{"formula": "BaPbMgO2Br2", "sg": "Cm", "xc": "HSE06 hybrid DFT", "calculated direct gap Eg,dir [eV]": 3.797}
{"formula": "Cs2Pd2PtSe4", "sg": "Fmmm", "case": "+1.5% biaxial strain in the (010) plane, other dimensions held", "xc": "AM05", "calculated direct gap Eg,dir [eV]": 1.155}
{"formula": "zinc orthovanadate", "sg": "P-1", "xc": "r2SCAN meta-GGA", "calculated direct gap Eg,dir [eV]": 2.950, "experiment": "Zn3V2O8 (Cmce): band gap 2.96 eV (powder, UV-vis absorption edge with integrating sphere)"}
{"formula": "alpha-AgGaO2", "sg": "R-3m", "case": "+2% uniaxial strain along [11-20]", "xc": "GLLB-SC", "calculated direct gap Eg,dir [eV]": 2.791, "experiment": "unstrained AgGaO2 (Pna21): band gap 2.19 eV (powder)"}
{"formula": "K4H2ClBr", "sg": "P2/m", "case": "at 4 GPa", "xc": "evGW0@r2SCAN", "calculated direct gap Eg,dir [eV]": 7.439}
{"formula": "In3AlP4", "sg": "I-42m", "xc": "HSE06 hybrid DFT", "calculated direct gap Eg,dir [eV]": 1.990, "experiment": "In3AlP4 (alloy, P63mc): band gap 2.05 eV (nanostructure, 300 K, cathodoluminescence)"}
{"formula": "Na3MoO3F3", "sg": "R3", "case": "-1.5% biaxial strain in the (0001) plane", "xc": "r2SCAN meta-GGA", "calculated direct gap Eg,dir [eV]": 4.644}
{"formula": "rhombohedral aluminum carbide", "case": "+3.6% shear strain between [0001] and [11-20]", "xc": "PBEsol0", "calculated direct gap Eg,dir [eV]": 3.545, "strain energy [meV per atom]": 5.346, "shearing stress (τ) [GPa]": 4.213}